Na6Ge2Se7 (C2/c): theory against experiment

Volume: calculated: r2SCAN+rVV10 25.81 Å³/atom | expt.: 26.40 Å³/atom (293 K, diffraction)